Calculated properties

Hf₂O₉Pb₃Zr [Amm2, No. 38] by DFT-PBEsol -> volume 14.2 Å³/atom
NbMoN2 [Pmm2] by revTPSS -> density of states within about 0.2 eV of the Fermi level 0.402 states/eV per atom
As₂In₆PSb₃ [Cm, No. 8] by optB88-vdW (remark: doubtful: it includes the strain energy of another functional's geometry) -> energy of formation 0.00 eV/atom
Al₂Mg₃N₄ [C2/c, No. 15], +2.4% strain applied along the [100] axis by DFT (r2SCAN) -> lattice constant a 10.10 Å, lattice constant b 7.162 Å, lattice constant c 5.431 Å, density 3.092 g/cm³, mean distance to the nearest neighbour 1.968 Å, shortest distance from Mg to its first shell of neighbours 2.120 Å; vs measured: unstrained Al2Mg3N4 (hexagonal): density 3.05 g/cm³
F₄MnNi [Cmmm, No. 65] by DFT-PBE -> lowest optical phonon at the zone centre (negative if imaginary) 71.01 cm⁻¹
S₄VZr [P6̄m2, No. 187] by DFT (LDA) -> largest spin moment on one atom 0.367 μB
AgCuIn₄ [I422, No. 97], -3% (110) biaxial strain by PBE+D3 -> density of states within about 0.2 eV of the Fermi level 0.345 states/eV per atom
CN₄Si₂ [Aea2, No. 41], +3.6% biaxial strain parallel to (001), zero out-of-plane strain by PBE+D3(BJ) -> calculated smallest direct gap 4.194 eV
CoCuNiPt [Pmmm, No. 47], -0.75% (100) biaxial strain by PET-OMat-S (machine-learned potential) -> volume 12.3 Å³/atom
AsSb [R3m, No. 160], shear strain of +1.5% between the [112̄0] and [0001] directions by DFT-PBEsol (remark: without LO-TO splitting) -> top optical phonon 170 cm-1
w-BN by HSEsol -> calculated smallest direct gap 9.901 eV; vs measured: BN (hexagonal (layered), P63/mmc): smallest direct gap 6.42 eV (film, 300 K, photocurrent excitation spectroscopy)
ordered Sn₀.₂₅Si₀.₇₅ [Fmm2, No. 42] by GFN1-xTB (tight binding) -> volume 25.4 Å³/atom
ReS₄Ti, sheet by DFT-PBE -> density of states within about 0.2 eV of the Fermi level 0.305 states/eV per atom
SnSi4Ge5 [I-4m2], -3.6% biaxial strain in the (001) plane, other dimensions held by PET-OMat-S (machine-learned potential) -> lowest optical phonon at the zone centre (negative if imaginary) 46.18 cm⁻¹
BInP₂ [P4̄m2, No. 115] by DFT-PBEsol (remark: doubtful) -> density of states within about 0.2 eV of the Fermi level 0.025 states/eV per atom
GeO₆SiTi [P2, No. 3] by PBE0 -> calculated band gap 6.77 eV